Computed values

Within GGA-PBEsol, CdP2 [Pna2_1, No. 33] (biaxial ε∥ = +1%, (100) plane) is found to have a volume per atom of 23.1 Å³ per atom. In the lab, unstrained CdP2 (Pna21) shows a volume of 23.07 Å³/atom (diffraction).